First-principles data

Cu3BiTe4 (space group I-42m) / LDA / density of states within about 0.2 eV of the Fermi level: 0.578 states/eV per atom
CaSiCl<sub>6</sub> (space group Fm-3m, cubic) / PBEsol / electron effective mass: 0.45 m_e
WNi<sub>3</sub> (space group P6<sub>3</sub>/mmc, hexagonal) / WC (remark: doubtful: it includes the strain energy of another functional's geometry) / formation energy: -0.06 eV/atom
BiGaTeO6 (space group P312) / HSE06 / lattice constant a: 5.155 Å / lattice constant c: 5.015 Å / density: 7.228 g/cm³ / mean distance to the nearest neighbour: 1.978 Å [expt.: a = 5.107, c = 4.932 Å (single crystal)]
Ag<sub>2</sub>CuSiSe<sub>4</sub> (space group I-42m, tetragonal) / PBEsol / density of states within about 0.2 eV of the Fermi level: 0.603 states/eV per atom / shear modulus (Hill average): 11.89 GPa / Young's modulus (Hill average): 33.70 GPa / elastic constant C11: 70.15 GPa / elastic constant C12: 60.18 GPa / elastic constant C13: 67.38 GPa
MgZnS2 (space group Pmc21), -3.6% uniaxial strain along [010] / MS2 / hole mass (harmonic mean over directions): 0.673 m_e
C<sub>4</sub>H<sub>7</sub>I<sub>2</sub>NTe<sub>2</sub> (space group Cc, monoclinic) / PBEsol (remark: doubtful) / electron effective mass: 1.89 m_e
Ta5S8 (space group C2/m), +2.4% biaxial strain in the (100) plane / rev-vdW-DF2 / calculated band gap: 0.00 eV
HfTiMn<sub>2</sub>Cu<sub>8</sub>Ga<sub>4</sub> (space group I4/mmm, tetragonal) / r²SCAN / lattice constant a: 6.000 Å / lattice constant c: 12.00 Å / density: 8.637 g/cm³ / mean distance to the nearest neighbour: 2.572 Å
La<sub>3</sub>Cu<sub>2</sub>Sn<sub>4</sub> (space group C2/m, monoclinic), biaxial ε<sub>∥</sub> = -2%, (100) plane / PET-OMAD-S (machine-learned potential) / mean in-plane stress, positive in tension: -1.442 GPa
magnesium sulfide (space group P4<sub>2</sub>/mnm, tetragonal) / PBEsol / calculated band gap: 3.29 eV
rhombohedral Lu<sub>6</sub>MoO<sub>12</sub> / PET-OMat-S (machine-learned potential) / lowest optical phonon at the zone centre (negative if imaginary): 83.11 cm⁻¹
HfFe<sub>2</sub>Ge (space group Fm-3m, cubic) / RPA@r2SCAN / formation energy: -0.31 eV/atom
YNi<sub>4</sub>SnAl<sub>2</sub> (space group R-3m, rhombohedral), cell parameters taken from YNi<sub>4</sub>GaAl<sub>2</sub> / PBEsol / calculated band gap: 0.00 eV
calcium nitride (space group P6<sub>3</sub>/mmc, hexagonal) / HSE06 / formation energy: -0.69 eV/atom [expt.: Ca3N2 (Ia-3): formation enthalpy = -455.6 kJ/mol]
W<sub>3</sub>VS<sub>8</sub> (space group P-6m2, hexagonal) / r2SCAN+rVV10 / magnetic moment: 0.08 μB/atom
hexagonal LiO (space group P63/mmc) / HSE06 / calculated smallest direct gap: 4.623 eV / hole mass (harmonic mean over directions): 3.062 m_e / median energy of the optical transitions: 12.86 eV [expt.: optical gap = 3.0 eV (powder, 295 K, UV/Vis diffuse reflectance)]
Pb2BiTaO6 (space group C2/m), -2% biaxial strain in the (100) plane / HSE06@PBE / calculated smallest direct gap: 3.207 eV
BaSr2Ca3 (space group P4/mmm) / HSE06 / density of states within about 0.2 eV of the Fermi level: 1.165 states/eV per atom
In<sub>8</sub>P<sub>7</sub>As (space group Fmm2, orthorhombic) / PBEsol / electron effective mass: 0.04 m_e
Ni<sub>7</sub>Ga<sub>3</sub> (space group C2/m, monoclinic) / HSE06 / volume: 11.3 Å³/atom
In2Hf2O7 (space group C2/m) / PBEsol / onset of strong absorption (10 per μm): 4.307 eV / reflectance at 589 nm: 12.40 % / refractive index at 589 nm: 2.087 / extinction coefficient at 589 nm: 0.000 / refractive index at 193 nm: 2.195 / extinction coefficient at 193 nm: 0.754
calcium peroxide (space group I4<sub>1</sub>/amd, tetragonal) / HSE06 (remark: doubtful) / calculated smallest direct gap: 1.260 eV
Zr<sub>2</sub>TaSb (space group P4/mmm, tetragonal) / BLYP (remark: doubtful: it includes the strain energy of another functional's geometry) / formation energy: -0.19 eV/atom